## hexagonal silver antimonide Ag₃Sb (P6₃/mmc)
DFT (r2SCAN) results
formation energy: 0.04 eV atom⁻¹
experiment: Ag3Sb (phase not stated): formation enthalpy = -23 kJ/mol, or -0.0596 eV/atom (298 K)

## rhombohedral hafnium zirconium molybdenum carbide HfZr₂MoC₄ (R3m), (112̄0) surface, film thickness 8.1 Å
DFT (r2SCAN) results
surface formation energy: 3.13 J m-2

## orthorhombic AgSe₃I (Pmna), sulfur-on-selenium substitution (3-fold site), substitution level 1/24
DFT (LDA) results
remark: doubtful: it includes the strain energy of another functional's geometry
substitution energy: -0.11 eV

## trigonal niobium monosulfide (P3m1), lithium-on-niobium substitution, substitution level 1/18
r2SCAN+rVV10 results
substitution energy: -0.95 eV

## hexagonal calcium palladium indium germanide Ca₃PdIn₃Ge₂ (P6̄2m), (101̄0) surface, film thickness 18.9 Å
DFT (r2SCAN) results
mean NN distance: 2.882 angstrom
film thickness (nucleus to nucleus): 17.91 angstrom
shortest interatomic contact: 2.742 angstrom

## Ti2RhSi2 (P4/mbm), (100) surface, 9.1 Å film
DFT (r2SCAN) results
surface formation energy: 2.35 J m-2

## orthorhombic copper germanate
rVV10+U results
remark: not the ground state
maximum atom-resolved spin moment: 0.711 Bohr magnetons

## monoclinic intermetallic PtNi₂Cu₃ (Cm), (010) surface, film thickness 7.8 Å
HSE03 results
remark: doubtful: it includes the strain energy of another functional's geometry
surface formation energy: 1.02 J m-2

## triclinic HgPF₆Br (P1), two-dimensional structure, 2 monolayers
vdW-DF3-opt2 results
remark: doubtful
electron affinity: 10.18 eV

## NaAuI4O12 (P1), Si substituting for I (site 2 of 4), 1 in 8
HISS results
computed widest band gap in the vicinity of the Fermi level: 2.250 eV
computed E_gap (HOMO-LUMO): 2.250 eV
net spin magnetization integrated over the cell: 1 Bohr magnetons
maximum atom-resolved spin moment: 0.287 Bohr magnetons
experiment: undoped NaAuI4O12 (P1): band gap = 2.6 eV

## Hf2Se3Te (P2/m), neutral O interstitial, 24-atom cell, from the pure elements
r2SCAN+D3(BJ)-ATM results
E_f: -2.12 eV

## MgNi2Ga (P4/mmm)
DFT (r2SCAN) results
formation energy: -0.29 eV atom⁻¹

## tetragonal cesium palladium hydride Cs₂PdH₂ (I4/mmm)
DFT-PBEsol results
bulk modulus: 15 GPa

## AuSn4Sb (C2/c)
DFT-PBEsol results
shortest interatomic contact: 2.740 angstrom

## monoclinic lead selenate (P2₁/c), neutral oxygen vacancy (site 3 of 4), 24 atoms/cell
HSEsol results
computed widest band gap in the vicinity of the Fermi level: 4.330 eV
computed E_gap (HOMO-LUMO): 4.330 eV
experiment: undoped PbSeO4 (P21/c): band gap = 4.3 eV (powder, diffuse reflectance)

## hexagonal intermetallic PdAg₃ (P6₃/mmc)
hybrid DFT (HSE06) results
remark: doubtful: it includes the strain energy of another functional's geometry
formation energy: -0.10 eV atom⁻¹

## tetragonal intermetallic Nb₅IrRh₄ (P4/mmm), (101) surface, film thickness 11.2 Å
HISS results
computed band-gap energy: 0.00 eV

## 1T-palladium diselenide, (112̄0) surface, film thickness 9.4 Å
r2SCAN+rVV10 results
remark: doubtful: it includes the strain energy of another functional's geometry
surface formation energy: 0.87 J m-2

## trigonal barium iridium aluminum oxide BaIrAlO₆ (P312), neutral barium self-interstitial, 54 atoms/cell
DFT-PBEsol results
remark: doubtful: the moment doesn't fit the electron count, so bands are partly filled on this k-mesh
net spin magnetization integrated over the cell: 2.541 Bohr magnetons
maximum atom-resolved spin moment: 0.173 Bohr magnetons

## hexagonal intermetallic Ca₂Cu₃Al (P6₃/mmc)
OFR2 results
remark: doubtful: it includes the strain energy of another functional's geometry
formation energy: -0.18 eV atom⁻¹

## tetragonal yttrium iron gallium carbide YFe₂Ga₂C (P4/mmm), lutetium-on-yttrium substitution, substitution level 1/4
DFT-PBEsol results
substitution energy: 0.24 eV

## tetragonal yttrium zinc nickel germanide YZnNiGe₂ (I4̄m2), hafnium-on-yttrium substitution, substitution level 1/5
DFT-PBEsol results
substitution energy: 1.66 eV

## Zr5Al (P-62m)
DFT-PBEsol results
average volume per atom: 21.3 Å^3/atom

## rhombohedral Pd₂PtTe₃Se₃ (R3), two-dimensional structure, 1 layer thick
r2SCAN+D3(BJ) results
remark: doubtful
electron affinity: 4.18 eV

## tetragonal sodium silver gallium selenide NaAgGa₂Se₄ (I4̄)
DFT-PBEsol results
ρ: 4.764 g/cm3
mean NN distance: 2.495 angstrom
unit-cell parameter a: 6.198 angstrom
cell parameter along the c axis: 10.64 angstrom
mean bond length at the Ag site for 4-fold coordination: 2.650 angstrom
mean bond length at the Na site for 4-fold coordination: 2.780 angstrom

## NiAs-type aluminum phosphide (P6₃/mmc), antimony-on-phosphorus substitution, substitution level 1/18
mBEEF results
electronic DOS in a window of about ±0.4 eV centered on the Fermi energy: 0.170 states/eV per atom

## AgSnSb (F-43m)
DFT (r2SCAN) results
unit-cell parameter a: 6.809 angstrom
ρ: 7.329 g/cm3
mean NN distance: 2.948 angstrom
shortest interatomic contact: 2.948 angstrom

## tetragonal intermetallic Nb₇Mo (P4/mmm), neutral molybdenum-on-niobium antisite defect (site 2 of 4), Nb-rich limit, 32-atom supercell
DFT-PBEsol results
E_f: 0.06 eV

## tetragonal ordered PbSe₀.₅Te₀.₅ (I4₁/amd), (100) surface, film thickness 9.4 Å
hybrid DFT (HSE06) results
electron affinity: 3.61 eV

## tetragonal SrZrO3 (I4/mcm)
DFT (r2SCAN) results
formation energy: -3.64 eV atom⁻¹
experiment: SrZrO3 (Pnma): formation enthalpy = -1767.3 kJ/mol (298 K)

## monoclinic Ga₄N₃P (Pm), arsenic-on-nitrogen substitution (site 3 of 3), substitution level 1/12
vdW-DF2 results
remark: doubtful: it includes the strain energy of another functional's geometry
substitution energy: 1.00 eV

## orthorhombic intermetallic Mg₃Al (Fmmm)
EAM (force field) results
average volume per atom: 21.0 Å^3/atom